- Ge<sub>2</sub>O<sub>8</sub>TaY (I-4, #82): PBEsol formation energy from the elements -2.5 eV atom⁻¹
- GeTi<sub>2</sub> (Fmmm, #69): HSE06 mean density of states in a window of roughly ±0.4 eV centred on E<sub>F</sub> 0.736 states/eV per atom
- caesium aluminate (CsAlO<sub>2</sub>) (I4<sub>1</sub>/amd, #141): HSE06 calculated band gap 6.1 eV
- Li2O (Fm-3m): r2SCAN+rVV10 average volume per atom 8 A^3/atom; vs experiment: volume 8.23 Å³/atom (diffraction)
- BaMnO<sub>6</sub>W (P312, #149), -1% uniaxial strain along [11-20]: r2SCAN softest optical mode frequency at q = 0 (negative if unstable) 67.36 cm^-1
- Tl2AlH5 (P4/mmm): r2SCAN softest optical mode frequency at q = 0 (negative if unstable) -110.8 cm^-1, mean high-frequency relative permittivity 5.555, directionally averaged long-wavelength refractive index 2.357
- AuIrS<sub>2</sub> (R-3m, #166): HSE06 calculated direct gap E<sub>g</sub>,dir 2.584 eV
- BGa<sub>2</sub>P<sub>3</sub> (P3m1, #156), -2.25% biaxial strain in the (0001) plane, other dimensions held: PBEsol E<sub>strain</sub> 13.66 meV/atom, half-trace of the in-plane stress tensor (compression negative) -5.884 GPa
- Zr4TiCu (P4/mmm): r2SCAN ρ 6.496 g cm⁻³, average distance from each atom to its closest neighbor 2.944 Å, lattice parameter a 3.168 Å, unit cell dimension c 12.13 Å, average nearest-neighbor distance at the 12-coordinate Cu site 2.951 Å
- PPdY (P6<sub>3</sub>/mmc, #194), +3% biaxial strain in the (0001) plane, other dimensions held: HISS calculated band gap 0.0 eV
- Pd2AgSn2 (P-3m1): BEEF-vdW average volume per atom 21 A^3/atom
- ZnO (F-43m), -0.8% biaxial strain in the (110) plane: MACE-MPA-0 (machine-learned potential) average volume per atom 12 A^3/atom; vs experiment: unstrained ZnO (P63mc): volume 11.80 Å³/atom (diffraction)
- Mg<sub>3</sub>SnZn<sub>2</sub> (P4/mmm, #123): HSE06 bulk modulus B 48 GPa
- ordered K<sub>0.5</sub>Na<sub>0.5</sub>MgAs (P4mm, #99): r2SCAN+D4 static k value 14
- HfS3 (P21/m): vdW-DF-C09 calculated band gap 1.0 eV; vs experiment: band gap 2.45 eV (monoclinic P2_1/m, single crystal, UV-VIS absorption)
- BaPtInSn2 (Imm2), -0.8% biaxial strain in the (001) plane: r2SCAN softest optical mode frequency at q = 0 (negative if unstable) 49.98 cm^-1
- Cd<sub>3</sub>PbTe<sub>4</sub> (Pmm2, #25): r2SCAN formation energy from the elements -0.5 eV atom⁻¹
- half-Heusler AuMgSn: LDA formation energy from the elements -0.5 eV atom⁻¹
- PdPt<sub>3</sub>S<sub>4</sub> (C2/m, #12): PET-MAD-S 1.6 (machine-learned potential) (remark: without LO-TO splitting) ω<sub>max</sub>(Γ) 372 cm^-1
- AuCa<sub>2</sub>Cu (P4/mmm, #123): optPBE-vdW average volume per atom 23 A^3/atom
- ordered GaAs<sub>0.25</sub>Sb<sub>0.75</sub> (Pmm2, #25): HSE06 lattice parameter a 4.267 Å, lattice parameter b 8.535 Å, unit cell dimension c 6.008 Å, ρ 5.458 g cm⁻³, average distance from each atom to its closest neighbor 2.565 Å, avg. distance from Ga to its 4 NNs 2.611 Å
- ordered In<sub>0.6</sub>Ga<sub>0.2</sub>Al<sub>0.2</sub>N (Cm, #8), at 4 GPa: r2SCAN average volume per atom 13 A^3/atom
- BiCsS<sub>2</sub> (R3m, #160): PBEsol highest Γ-point phonon frequency of the simulation cell 248.5 cm^-1
- BeMgSe<sub>2</sub> (P-4m2, #115): r2SCAN+D4 softest optical mode frequency at q = 0 (negative if unstable) 107.6 cm^-1, mean high-frequency relative permittivity 4.930, directionally averaged long-wavelength refractive index 2.220, extraordinary minus ordinary refractive index -0.009